Computed values

According to DFT (LDA), Sr3AsIBr2 (P4/mmm, tetragonal) has a conduction-band effective mass of 0.28 m_0. At the r2SCAN+D3(BJ)-ATM level, AgYSSe (Cmm2, orthorhombic) (+0.75% axial strain in the [010] direction) (remark: doubtful) shows an ε(0) of 17.1. According to r2SCAN+SOC, GaTi2P (Cmcm, orthorhombic) has a density of states within about 0.2 eV of the Fermi energy of 0.523 states/eV per atom. At the AM05 level, ScLuAsTe (R3m, rhombohedral) shows a V/N of 23.3 Å³ per atom. At the DFT (LDA) level, Li2Sr2SiGe (P4mm, tetragonal) shows a density of states within about 0.2 eV of the Fermi energy of 0.596 states/eV per atom. At the DFT-PBEsol level, Zn3MgO4 (Amm2, orthorhombic) shows a V/N of 12.3 Å³ per atom. At the DFT-PBEsol level, Rb2TeO4 (I4/mmm, tetragonal) (remark: without LO-TO splitting) shows a highest Γ-point phonon frequency of 703 cm-1. At the evGW0@r2SCAN level, MgO (+1% axial strain in the [001] direction) shows a calculated electronic band gap of 8.10 eV. Experiment gives unstrained MgO (Fm-3m) a band gap of 7.8 eV.